| formula | space group | system | functional | remark | result | experiment |
|---|---|---|---|---|---|---|
| AgBO4Zn2 | I-42m | - | DFT-PBEsol | - | compression modulus 164 GPa | - |
| ScAl2N3 | I-4m2 | at 10 GPa | DFT-PBEsol | - | wavenumber of the lowest-lying optical phonon at the Brillouin zone centre (negative if imaginary) 200.7 cm^-1; average lattice thermal conductivity at 300 K 90.72 W m-1 K-1; lattice thermal conductivity perpendicular to the c axis at 300 K 115.4 W m-1 K-1; isotopically pure lattice thermal conductivity κ_pure at 300 K, averaged over x, y and z 90.79 W m-1 K-1 | - |
| AuCuRh8 | P4/m | - | DFT-PBEsol | - | longitudinal sound velocity vl (polycrystalline) 5.776 km/s; S-wave velocity of the polycrystalline material 3.148 km/s; Debye temperature (elastic) 437.2 K | - |
| Ag2AuC6Na3 | C2/m | - | vdW-DF2 | - | atomic volume 19.5 Å^3/atom | - |
| Lu2Mn3Fe | R-3m | - | DFT-HSE06 | - | theoretical energy gap 0.00 eV | - |
| AuLaSe2 | C2/m | - | DFT-PBEsol | without LO-TO splitting | maximum zone-center phonon frequency (no LO-TO splitting) 235 cm^-1 | - |
| In2NTi2 | R-3m | - | DFT-HSE06 | - | theoretical energy gap 0.00 eV | - |
| CsCuPo | P4/nmm | - | PET-MAD-S 1.6 (machine-learned potential) | - | atomic volume 34.1 Å^3/atom | - |
| ordered In0.5Ga0.5P0.25Sb0.75 | P3m1 | uniaxial strain ε = -1.6% along [0001] | DFT-PBEsol | without LO-TO splitting | maximum zone-center phonon frequency (no LO-TO splitting) 307 cm^-1 | - |
| β-Lu2O7Si2 | - | at 8 GPa | r2SCAN-L | - | theoretical Eg^dir 5.016 eV | Lu2O7Si2 (C2/m) at ambient pressure: optical gap = 7.15 eV (10 K, exciton peak in synchrotron VUV luminescence excitation) |
| Al3BN2P2 | Cm | - | HSE03 | - | theoretical Eg^dir 1.001 eV; hole effective mass mh* harmonically averaged over directions 0.385 m_0 | - |
| BrClF2Sr2 | P4mm | - | DFT-PBEsol | - | static relative permittivity 9.0 | - |